According to GGA-PBEsol, Ba3ScTi2O9 in P-3m1 has a shear sound speed (polycrystalline) of 3.933 km s⁻¹ and an elastic Debye temperature θ_D of 551.8 K.
At the GGA-PBEsol level, AgAl in C2/m shows a DOS near E_F (about ±0.4 eV) of 0.261 states/eV per atom.
According to PBEsol+U, TiSiO4 in P63mc (remark: doubtful) has a harmonic mean of the directional hole effective masses of 1.806 mₑ.
According to GGA-PBEsol, Ag4Al5(100) in P-1 (4.0 Å slab) has a calculated band gap of 0.00 eV.
At the N12 level, fct CoPt shows a DOS near E_F (about ±0.4 eV) of 1.242 states/eV per atom, a spin polarisation in the vicinity of the Fermi level of -58.24 % and a highest spin magnetic moment among all atomic sites of 1.765 μB. When it is measured, the ordered moment is 1.7 μB (for Co, on a powder).
At the PET-OMat-S (machine-learned potential) level, Ag substituting for Rh in Mg3Rh2PdIn3 in P-62m (1 in 6) shows a substitution energy E_sub of 0.74 eV.
At the r²SCAN level, Cs2TaBrCl3I2 in Fmm2 shows a ΔE_f of -1.66 eV/atom.
According to LDA, substitutional Bi on the Pd site (site 2 of 2) in Ba2CaPd3O6 in Fmmm (1/6 substitution) (remark: doubtful: the moment doesn't fit the electron count, so bands are partly filled on this k-mesh) has a net spin magnetization integrated over the cell of 0.666 μB and a highest spin magnetic moment among all atomic sites of 0.108 μB.
According to r2SCAN+D3(BJ), Sr2Nb2O7(110) in C2/m (16.9 Å slab) has an electron affinity (EA) of 2.08 eV.
At the r2SCAN+rVV10 level, substitutional F on the O site in double perovskite Ba2LaIrO6 in R-3 (1/18 substitution) shows a DOS near E_F (about ±0.4 eV) of 0.291 states/eV per atom, a spin polarisation in the vicinity of the Fermi level of -85.78 %, a net spin magnetization integrated over the cell of 5 μB and a highest spin magnetic moment among all atomic sites of 0.942 μB.
At the SevenNet-0 (machine-learned potential) level, ordered In0.5GaAl0.5O3 in C2/c (remark: without LO-TO splitting) shows a highest phonon wavenumber at q = 0 (without LO–TO splitting) of 707 1/cm.
At the HSE level, GdPdCd in P-62m shows a ΔE_f of -0.76 eV/atom.
According to HSE, Ta8Pt(100) in I4/mmm (4.8 Å slab) has a DOS near E_F (about ±0.2 eV) of 0.741 states/eV per atom.
According to GGA-PBEsol, WCo3(100) in I4/mmm (7.1 Å slab) has an average nearest-neighbor distance of 2.431 Å, a film thickness (nucleus to nucleus) of 5.330 Å and a shortest nearest-neighbor distance of 2.401 Å.
At the GGA-PBEsol level, Pt15SbS16 in C2 shows a calculated ε(lowest unoccupied) − ε(highest occupied) of 0.000 eV.
According to r²SCAN, LaUAs2 in P4/mmm (remark: doubtful: the run may have ended in a false, metastable or unconverged electronic or spin state) has a magnetization M of 0.70 μB/atom.